Computed values

EuSiSb2 (space group P3m1) by SCAN (remark: doubtful: it includes the strain energy of another functional's geometry) => ΔE_f 0.0 eV atom⁻¹
Na₆CS (space group R3̄m) by DFT-PBE (remark: doubtful: it includes the strain energy of another functional's geometry) => ΔE_f 0.2 eV atom⁻¹
PbSiGe₂ (space group Pmm2) by AM05 => ΔE_f 0.2 eV atom⁻¹
ordered Sc₀.₆₂₅Al₀.₃₇₅N (space group Pm), Pm configuration, 33% heteroatomic pairs by MACE-MPA-0 (machine-learned potential) => ΔE_f -1.6 eV atom⁻¹
Co2Au (space group I4/mmm) by DFT-PBE => ΔE_f 0.2 eV atom⁻¹
GeBi₂Se₂Te₂ (space group Imm2) by DFT-PBE (remark: doubtful: it includes the strain energy of another functional's geometry) => ΔE_f -0.1 eV atom⁻¹
TaCrN₂ (space group P4/mmm) by LAK (remark: doubtful: it includes the strain energy of another functional's geometry) => ΔE_f -0.8 eV atom⁻¹
Pt₂HfCa (space group Amm2) by PET-OMAD-S (machine-learned potential) => ΔE_f -0.9 eV atom⁻¹
Zn₂Cd₅SSe₆ (space group R3m) by MACE-MPA-0 (machine-learned potential) => ΔE_f -0.6 eV atom⁻¹
LiCl (space group F4̄3m) by DFT-r2SCAN => ΔE_f -2.1 eV atom⁻¹; vs measured: LiCl (cubic, Fm-3m): formation enthalpy -2.11 eV/atom
chalcopyrite InAgTe₂ by AM05 (remark: doubtful: it includes the strain energy of another functional's geometry) => ΔE_f -0.2 eV atom⁻¹; vs measured: formation enthalpy -115 kJ/mol (at 298 K, by electromotive force measurements)
ordered CdIn₁.₅Ga₀.₅O₄ (space group R3̄m) by DFT-PBEsol => ΔE_f -1.6 eV atom⁻¹
SbIn2P3 (space group P-6m2) by PET-OMAD-S (machine-learned potential) => ΔE_f 0.1 eV atom⁻¹
Sn2GeC (space group P3m1) by DFT-PBEsol => ΔE_f 0.6 eV atom⁻¹
Ga₃PAsSb (space group Cm) by DFT-PBEsol => ΔE_f -0.2 eV atom⁻¹
Ga₅InN₆ (space group Cm) by PET-OMAD-S (machine-learned potential) => ΔE_f -0.5 eV atom⁻¹
ScCs₃Br₆ (space group Fm3̄m) by PET-OMAD-S (machine-learned potential) => ΔE_f -1.9 eV atom⁻¹
Cr₂Mo₂CN₃ (space group P6̄m2), P6̄m2 configuration, 20% heteroatomic pairs by DFT-r2SCAN (remark: doubtful: it includes the strain energy of another functional's geometry) => ΔE_f -0.4 eV atom⁻¹
CdPbTe₂ (space group R3m) by DFT-PBE => ΔE_f -0.3 eV atom⁻¹
Ba2Zn3As2O2 (space group I4/mmm) by DFT-PBE (remark: doubtful: it includes the strain energy of another functional's geometry) => ΔE_f -1.3 eV atom⁻¹
MoN (space group P6̄2m) by MACE-MPA-0 (machine-learned potential) => ΔE_f -0.3 eV atom⁻¹; vs measured: MoN (phase not stated): formation enthalpy -70 kJ/mol
Al₂TaTi (space group Pmmm) by SevenNet-l3i5 (machine-learned potential) => ΔE_f -0.4 eV atom⁻¹
CoW₇ (space group Im3̄m) by DFT-PBE => ΔE_f 0.1 eV atom⁻¹
LuNbO4 (space group Cmmm) by DFT-PBEsol => ΔE_f -3.1 eV atom⁻¹